Computed values

| Crystal | Space group | System | Theory | Remark | Result | experimental value |
|---|---|---|---|---|---|---|
| rhombohedral LiTiSe2 | R-3m | on the lattice of LiCrSe2 | PBEsol+DMFT | - | maximum long-time d-shell magnetic moment in the paramagnetic phase 0.497 Bohr magnetons; highest instantaneous on-site magnetic moment of the d electrons 1.549 Bohr magnetons; m*/m_band 1.565 | - |
| NiRh3Co4 | P4mm | -1.5% uniaxial strain along [110] | PBEsol | - | average lateral strain 0.553 % | - |
| tetragonal Mg4Bi2N | I4/mmm | - | PET-OMat-S (machine-learned potential) | - | heat of formation -0.37 eV per atom | - |
| Au4AgGa | Cmmm | on the lattice of Au4CuGa | r²SCAN+rVV10 | - | computed energy band gap 0.00 eV | - |
| orthorhombic Pt5Zn3 | Cmmm | -2% uniaxial strain along [001] | PBEsol | - | electronic density of states near the Fermi level (within about 0.2 eV) 0.559 states/eV per atom; strain energy per atom 2.480 meV atom⁻¹; uniaxial stress (+ tensile, − compressive) -2.612 GPa | - |
| monoclinic C12H30I4N2 | C2/m | - | SevenNet-0+D3(BJ) (machine-learned potential) | - | cell volume per atom 11.1 Å^3/atom | volume 11.72 Å³/atom (295 K, diffraction) |
| orthorhombic KInS2 | Pna2_1 | - | r2SCAN | - | unit-cell edge length a 6.538 Å; b lattice parameter 10.70 Å; lattice parameter c 6.539 Å; calculated density 3.168 g/cm^3; mean nearest-neighbour distance 2.622 Å; shortest S–neighbor distance in the first coordination shell 2.459 Å | - |
| orthorhombic TaTiCo3Al3 | Pmm2 | - | rVV10 | doubtful: the cells may be in different spin or electronic states, so their differences needn't come from the stated change | heat of formation -0.25 eV per atom | - |
| rhombohedral RuIr2AgCu4 | R-3m | - | r2SCAN | - | heat of formation 0.31 eV per atom | - |
| cadmium dibromide | - | two-dimensional (2D) nanosheet, +1% uniaxial strain in its plane, at right angles to a shortest lattice vector | HSE06 | - | computed E_g (direct) 4.263 eV | - |
| orthorhombic AuCuZn2 | Pmmn | -2.4% biaxial strain in the (001) plane | HSE06 | - | electronic density of states near the Fermi level (within about 0.2 eV) 0.219 states/eV per atom | - |
| triclinic ordered Zn0.5Cd0.5Sb4 | P-1 | - | PBEsol | - | calculated density 6.525 g/cm^3; mean nearest-neighbour distance 2.809 Å; unit-cell edge length a 5.841 Å; b lattice parameter 6.048 Å; lattice parameter c 8.382 Å; avg. 1NN shell distance (Sb site) 2.853 Å | - |
| orthorhombic tin(II) oxide | Pca2_1 | +3% uniaxial strain along [100], other dimensions held | r²SCAN+rVV10 | - | strong optical absorption onset E_onset at 10 μm⁻¹ 2.984 eV; reflectivity at 589 nm 23.18 %; index of refraction at 589 nm 2.856; optical extinction coefficient at a wavelength of 589 nm 0.049; index of refraction at 193 nm 1.548; optical extinction coefficient at a wavelength of 193 nm 1.225 | unstrained SnO (P4/nmm): refractive index 2.78 (at 589 nm) |
| Pb2Ge3O8 | C2/m | - | PBEsol | doubtful | harmonic average of the effective mass of holes over crystal directions 0.756 m0 | - |
| Bi2O2Se | I4/mmm | - | N12 | - | harmonic average of the effective mass of holes over crystal directions 0.520 m0; median optical excitation energy 3.677 eV | hole mass 2.41 m_e (single crystal, longitudinal, ARPES) |
| Hg2ZnTe3 | P-3m1 | - | LDA | - | cell volume per atom 25.3 Å^3/atom | - |